First-principles data

Compound	Space group	System	Theory	Remark	Volume [Å3/atom]	experiment
CuO	No. 131	-2.25% (001) biaxial strain	LDA	-	10	unstrained CuO (C2/c): volume = 10.13 Å³/atom (diffraction)
B1 TiC	-	-	r2SCAN	-	10	volume = 10.13 Å³/atom (diffraction)
Sn2Ge2SeTe3	No. 8	uniaxial [001] strain of +0.75%	r2SCAN	-	30	-
HfFeH2	Cmmm	-	PBE	doubtful	9	-
ZrSi2O6	No. 21	pressure: 2 GPa	PBEsol	-	17	-
Al3InN4	P-43m	at 3 GPa	PET-MAD-S 1.6 (machine-learned potential)	-	11	-
Na2LiSbO4	P-6m2	+0.5% biaxial strain in the (0001) plane	MACE-MPA-0 (machine-learned potential)	-	14	-
WGeO4	No. 52	-1% (010) biaxial strain	PET-OMAD-S (machine-learned potential)	-	13	-